Calculated properties

AsBrGa2 (#160) by rev-vdW-DF2 -> lowest optical phonon frequency at Γ (imaginary shown as negative) 36.34 cm⁻¹
C4NbTiW2 (#25) by PBEsol -> electronic density of states near the Fermi level (within about 0.2 eV) 0.677 states/eV per atom
C5TaTi4 (#139), (100) in-plane biaxial strain of +0.8% by PET-MAD-S 1.6 (machine-learned potential) -> mean atomic volume 10.5 Å³ per atom
polar orthorhombic O2Zr, (001) in-plane biaxial strain of -1% by PBEsol -> mean atomic volume 11.1 Å³ per atom [lab value: unstrained O2Zr (Pca21): volume = 11.28 Å³/atom (diffraction)]
Al5GaP6 (#157), (0001) in-plane biaxial strain of -0.8% by PBE -> lattice parameter along the a axis 6.678 Å, lattice parameter c 6.410 Å, mass per unit volume 2.619 g cm⁻³, average nearest-neighbour interatomic distance 2.370 Å, shortest P nearest-neighbour distance 2.368 Å, longest P–X distance (X = first-shell neighbor) 2.393 Å
Al2AsGa2N3 (#8), -1.5% [001] uniaxial strain by r2SCAN -> electronic density of states near the Fermi level (within about 0.2 eV) 0.034 states/eV per atom
AgInSTe (#24), under uniaxial strain of -2.25% in the [010] direction, other dimensions fixed by PET-MAD-S 1.6 (machine-learned potential) -> strain energy Es 2.877 meV/atom, uniaxial stress σ (positive in tension) -1.439 GPa
Hf3O8Si (#12), biaxially strained by +2% in the (010) plane, cell otherwise fixed by HSE06@PBE -> computed smallest direct gap 4.429 eV
C2TiWZr (#160) by PBEsol -> mean atomic volume 12.6 Å³ per atom
ZnGeN2 (R3m), +2% uniaxial strain along [0001] by PET-OMAD-S+D3(BJ) (machine-learned potential) -> mean atomic volume 11.4 Å³ per atom [lab value: unstrained ZnGeN2 (Pna21): volume = 11.40 Å³/atom (diffraction)]
orthorhombic MgN2Si, (010) in-plane biaxial strain of +2.4% by PBE -> mean atomic volume 11.3 Å³ per atom
wurtzite AlSb by HSE06 -> computed smallest direct gap 1.601 eV [lab value: AlSb (phase not stated): smallest direct gap = 2.3 eV (0 K, at zone centre)]
NbWTaSi6 (I4mm) by PBE -> mean atomic volume 14.4 Å³ per atom
AlAs3Ga2 (#156), under uniaxial strain of +2% in the [11-20] direction, other dimensions fixed by PBEsol -> lowest optical phonon frequency at Γ (imaginary shown as negative) 54.08 cm⁻¹
ClOV, isolated sheet by r²SCAN+rVV10 -> electron affinity 5.55 eV
Bi6Cd8CsNa (#47) by PBE -> electronic density of states near the Fermi level (within about 0.4 eV) 0.286 states/eV per atom
Ge3N8Si3 (#6), -3% [001] uniaxial strain by PBEsol (remark: doubtful) -> strain energy Es 7.817 meV/atom
CdMoO6Te (#113), (001) in-plane biaxial strain of +2.4% by PBE+D3(BJ) -> out-of-plane strain normal to (001) -1.702 %
NbSb2TaTe8, isolated sheet by PBEsol (remark: doubtful) -> work function Φ 4.36 eV
TiZrS4 (P3m1), -0.75% uniaxial strain along [11-20] by GLLB-SC -> directionally averaged hole effective mass (harmonic mean) 0.452 m_0
Ga2InN4Y (#47) by revTPSS (remark: doubtful) -> electronic density of states near the Fermi level (within about 0.2 eV) 0.104 states/eV per atom
NbO4V (#65), biaxially strained by +1% in the (001) plane, cell otherwise fixed by PBE -> magnetic moment per atom 0.32 μ_B/atom
Al3GaN4 (#8), (001) in-plane biaxial strain of -1.5% by PBEsol -> directionally averaged hole effective mass (harmonic mean) 0.677 m_0, strain energy Es 6.036 meV/atom, average in-plane normal stress (+ tensile, − compressive) -6.023 GPa
InN4Sc3 (#221), (001) in-plane biaxial strain of -0.8% by PBE -> mass per unit volume 5.369 g cm⁻³, average nearest-neighbour interatomic distance 2.268 Å, shortest Sc nearest-neighbour distance 2.268 Å, longest Sc–X distance (X = first-shell neighbor) 2.299 Å, out-of-plane strain normal to (001) 0.563 %